Simulation summary

evGW0@PBEsol run on Hf₂ZrSe₄S₂ (Cm) finished: computed electronic band gap = 1.5 eV
r2SCAN+rVV10 run on V3S5Se (P3m1) finished: computed electronic band gap = 0.0 eV
PET-OMAD-S (machine-learned potential) run on Zr₃Mo₃C₄ (C2) (remark: without LO-TO splitting) finished: highest optical phonon frequency at Γ = 713 1/cm
MACE-MPA-0+D3(BJ) (machine-learned potential) run on Sr₂K₃TlO₄ (Cm) finished: average volume per atom = 21 Å3/atom
r2SCAN meta-GGA run on CaAg2Sn (P4/mmm) finished: mean density of states in a window of roughly ±0.2 eV centred on EF = 0.405 states/eV per atom, Drude ħω_p (rms average over x, y and z) = 7.051 eV, unscreened plasma energy in the basal plane = 5.982 eV, unscreened plasma frequency along c = 8.809 eV, direction-averaged ρλ = 10.49 10⁻¹⁶ Ω m², basal-plane resistivity scaling figure of merit (ρ0λ) = 13.82 10⁻¹⁶ Ω m²
HSE06 hybrid DFT run on Cu₂HgSnSe₃Te (Cm), -1% biaxial strain in the (010) plane finished: average volume per atom = 26 Å3/atom
GGA-PBEsol run on GeO2 (Pna21), -0.5% uniaxial strain along [100] finished: lowest q = 0 optical phonon frequency ν_opt (minus sign if imaginary) = 84.65 1/cm, mean electronic dielectric constant ε∞ = 2.889, mean long-wavelength refractive index = 1.700; vs experiment: unstrained GeO2 (P42/mnm): electronic permittivity 4.4 (along c); unstrained GeO2 (quartz, P3121): refractive index 1.735
PET-OMat-S (machine-learned potential) run on ZnPt₂In (Pmm2), on the lattice of MgPt2In finished: lowest q = 0 optical phonon frequency ν_opt (minus sign if imaginary) = 23.29 1/cm
r2SCAN meta-GGA run on Ba₃SrCd₂S₆ (Cm) finished: average of the 6 shortest interatomic distances from the Cd site = 2.926 Å
GGA-PBEsol run on Li2TlPO4 (I-42m), -0.5% uniaxial strain along [100] finished: average volume per atom = 12 Å3/atom
r2SCAN meta-GGA run on YZrSnC (P-6m2) finished: density = 6.461 g/cm^3, mean nearest-neighbour distance = 2.580 Å, unit-cell parameter a = 3.482 Å, unit-cell edge length c = 15.22 Å, average of the 3 shortest interatomic distances from the Y site = 2.482 Å
PET-MAD-S 1.6 (machine-learned potential) run on Rb2AuBr (Cmcm), on the lattice of Rb2AuCl finished: lowest q = 0 optical phonon frequency ν_opt (minus sign if imaginary) = 19.76 1/cm